First-principles data

According to MACE-MPA-0 (machine-learned potential), AuCuIn4 (I422) has a shear modulus (Hill average) of 13.02 GPa, a Young's modulus (Hill average) of 36.44 GPa, an elastic constant C11 of 80.05 GPa, an elastic constant C12 of 49.93 GPa, an elastic constant C13 of 48.51 GPa and an elastic constant C33 of 89.91 GPa.
At the PET-MAD-S 1.6 (machine-learned potential) level, LiSbS2 (R-3m, rhombohedral) shows a shear modulus (Hill average) of 27.82 GPa, a Young's modulus (Hill average) of 69.30 GPa, an elastic constant C11 of 92.64 GPa, an elastic constant C12 of 28.40 GPa, an elastic constant C13 of 25.65 GPa and an elastic constant C33 of 68.14 GPa.
According to PET-OMat-S (machine-learned potential), PbLaTi2O6 (R32) has a shear modulus (Hill average) of 31.10 GPa, a Young's modulus (Hill average) of 88.05 GPa, an elastic constant C11 of 248.8 GPa, an elastic constant C12 of 169.4 GPa, an elastic constant C13 of 119.3 GPa and an elastic constant C33 of 258.3 GPa.
According to EAM (force field), Ni3Cu5 (P2/m, monoclinic) has a shear modulus (Hill average) of 61.09 GPa and a Young's modulus (Hill average) of 161.7 GPa.
At the MACE-MPA-0 (machine-learned potential) level, MgCdAlGa3S8 (R3m, rhombohedral) shows a shear modulus (Hill average) of 27.96 GPa, a Young's modulus (Hill average) of 75.05 GPa, an elastic constant C11 of 132.4 GPa, an elastic constant C12 of 60.70 GPa, an elastic constant C13 of 46.52 GPa and an elastic constant C33 of 141.0 GPa.
At the MACE-MPA-0 (machine-learned potential) level, CdZnS2 (P3m1) shows a shear modulus (Hill average) of 21.48 GPa, a Young's modulus (Hill average) of 57.29 GPa, an elastic constant C11 of 84.79 GPa, an elastic constant C12 of 44.74 GPa, an elastic constant C13 of 36.72 GPa and an elastic constant C33 of 113.1 GPa.
According to MACE-MPA-0 (machine-learned potential), PdRhCo4Pt2 (P2/m, monoclinic) has a shear modulus (Hill average) of 102.8 GPa and a Young's modulus (Hill average) of 265.9 GPa.
At the SevenNet-0 (machine-learned potential) level, Sr2ScNbO6 (P4/mmm, tetragonal) shows a shear modulus (Hill average) of 77.27 GPa, a Young's modulus (Hill average) of 196.9 GPa, an elastic constant C11 of 296.9 GPa, an elastic constant C12 of 77.94 GPa, an elastic constant C13 of 74.85 GPa and an elastic constant C33 of 262.9 GPa.
At the PET-OMAD-S (machine-learned potential) level, ScTaMo2 (P2/m) shows a shear modulus (Hill average) of 53.99 GPa, a Young's modulus (Hill average) of 146.0 GPa, a Poisson's ratio (Hill average) of 0.352, a longitudinal speed of sound in a polycrystal of 4.787 km/s, a transverse speed of sound in a polycrystal of 2.286 km/s and an elastic Debye temperature of 298.9 K.
According to PET-OMat-S (machine-learned potential), Al4P2AsSb (Pmm2, orthorhombic) has a shear modulus (Hill average) of 38.68 GPa, a Young's modulus (Hill average) of 97.50 GPa, a Poisson's ratio (Hill average) of 0.261, a Vickers hardness (empirical estimate) of 5.840 GPa, a longitudinal speed of sound in a polycrystal of 6.086 km/s and a transverse speed of sound in a polycrystal of 3.464 km/s.
According to DFT-PBE, CaSrZr2O6 (Pmm2, orthorhombic) has a shear modulus (Hill average) of 47.07 GPa, a Young's modulus (Hill average) of 124.5 GPa, a Poisson's ratio (Hill average) of 0.322, a longitudinal speed of sound in a polycrystal of 6.233 km/s and a transverse speed of sound in a polycrystal of 3.191 km/s.
According to DFT-PBEsol, marcasite-type RuSb2 (Pnnm) has a shear modulus (Hill average) of 83.32 GPa, a Young's modulus (Hill average) of 206.4 GPa, a Poisson's ratio (Hill average) of 0.239, a longitudinal speed of sound in a polycrystal of 5.171 km/s, a transverse speed of sound in a polycrystal of 3.029 km/s and an elastic Debye temperature of 362.4 K. In the lab, it shows a Debye temperature of 359 K (single crystal, calorimetric, specific heat).
According to DFT-PBEsol, AlSb (using the GaSb cell parameters) has a shear modulus (Hill average) of 28.72 GPa, a Young's modulus (Hill average) of 74.44 GPa, an elastic constant C11 of 86.88 GPa, an elastic constant C12 of 47.65 GPa and an elastic constant C44 of 37.10 GPa. Experiment gives unstrained AlSb (F-43m) a shear modulus of 31.9 GPa, a Young's modulus of 83 GPa (polycrystal, 298 K), a C11 of 89.4 GPa (300 K) and a C12 of 43.41 GPa (single crystal, 298 K). Experiment gives unstrained AlSb (cubic ZnS structure, F-43m) a C44 of 41.6 GPa.
At the SevenNet-l3i5 (machine-learned potential) level, Fe (Fm-3m, cubic) shows a shear modulus (Hill average) of 68.87 GPa, a Young's modulus (Hill average) of 174.2 GPa, an elastic constant C11 of 139.8 GPa, an elastic constant C12 of 114.8 GPa, an elastic constant C44 of 174.4 GPa and a Poisson's ratio (Hill average) of 0.264. As measured, Fe (Im-3m) has a shear modulus of 81.6 GPa (293 K) and a Young's modulus of 210 GPa (welded). As measured, Fe (α, Im-3m) has a Poisson's ratio of 0.29 (298 K).
According to DFT-PBEsol, h-ScN has a shear modulus (Hill average) of 70.95 GPa, a Young's modulus (Hill average) of 187.0 GPa and a Poisson's ratio (Hill average) of 0.318.
At the GFN1-xTB (tight binding) level, GaAl6PAs6 (Cm, monoclinic) shows a shear modulus (Hill average) of 29.71 GPa, a Young's modulus (Hill average) of 77.46 GPa, a Poisson's ratio (Hill average) of 0.304, a Vickers hardness (empirical estimate) of 4.485 GPa, a longitudinal speed of sound in a polycrystal of 5.227 km/s and a transverse speed of sound in a polycrystal of 2.775 km/s.
At the DFT (LDA) level, zinc-blende SnC shows a shear modulus (Hill average) of 105.2 GPa, a Young's modulus (Hill average) of 254.2 GPa, an elastic constant C11 of 237.2 GPa, an elastic constant C12 of 99.10 GPa, an elastic constant C44 of 139.5 GPa and a Poisson's ratio (Hill average) of 0.208.
According to SevenNet-l3i5 (machine-learned potential), Ti5AlSiC3 (R3m) has a shear modulus (Hill average) of 87.21 GPa, a Young's modulus (Hill average) of 221.3 GPa, an elastic constant C11 of 280.1 GPa, an elastic constant C12 of 105.7 GPa, an elastic constant C13 of 95.12 GPa and an elastic constant C33 of 285.2 GPa.
According to rigid-ion Morse (force field), rock-salt NiO (remark: not the ground state) has a shear modulus (Hill average) of 116.8 GPa, a Young's modulus (Hill average) of 292.0 GPa, an elastic constant C11 of 350.2 GPa, an elastic constant C12 of 117.0 GPa, an elastic constant C44 of 116.9 GPa and a Poisson's ratio (Hill average) of 0.250. Experimentally, it has a shear modulus of 90.77 GPa (single crystal, 298 K), a Young's modulus of 231.9 GPa (single crystal, 298 K), a C11 of 344.6 GPa (bunsenite, single crystal, 298 K), a C12 of 125 GPa, a C44 of 105 GPa and a Poisson's ratio of 0.28 (single crystal, 298 K).
According to MACE-MPA-0 (machine-learned potential), Co3PdGeSi3 (R3, rhombohedral) has a shear modulus (Hill average) of 76.89 GPa, a Young's modulus (Hill average) of 204.3 GPa, an elastic constant C11 of 300.4 GPa, an elastic constant C12 of 143.9 GPa, an elastic constant C13 of 141.1 GPa and an elastic constant C33 of 333.0 GPa.
According to Stillinger-Weber (force field), Cd2Hg5S7 (R3m) has a shear modulus (Hill average) of 28.56 GPa, a Young's modulus (Hill average) of 74.93 GPa, an elastic constant C11 of 107.7 GPa, an elastic constant C12 of 46.84 GPa, an elastic constant C13 of 43.96 GPa and an elastic constant C33 of 112.0 GPa.
According to PET-OMat-S (machine-learned potential), ordered CdSe0.5Te0.5 (P3m1, trigonal) has a shear modulus (Hill average) of 13.72 GPa, a Young's modulus (Hill average) of 36.80 GPa, an elastic constant C11 of 58.18 GPa, an elastic constant C12 of 31.64 GPa, an elastic constant C13 of 25.69 GPa and an elastic constant C33 of 65.40 GPa.
At the MACE-MPA-0 (machine-learned potential) level, Li2CrF6 (P4_2/mnm, tetragonal) shows a shear modulus (Hill average) of 29.47 GPa, a Young's modulus (Hill average) of 73.58 GPa, an elastic constant C11 of 78.52 GPa, an elastic constant C12 of 37.58 GPa, an elastic constant C13 of 23.34 GPa and an elastic constant C33 of 114.9 GPa.
According to BLYP, K (Im-3m) (remark: doubtful: the pseudopotential, basis or grid may have caused an error) has a shear modulus (Hill average) of 2.18 GPa, a Young's modulus (Hill average) of 5.81 GPa, an elastic constant C11 of 7.21 GPa, an elastic constant C12 of 5.28 GPa and an elastic constant C44 of 3.71 GPa. Measurements on K (Im-3m) find a shear modulus of 1.3 GPa (bcc), a Young's modulus of 3.4 GPa, a C11 of 3.7 GPa (300 K), a C12 of 3.14 GPa (bcc, single crystal, 298 K) and a C44 of 1.88 GPa (single crystal).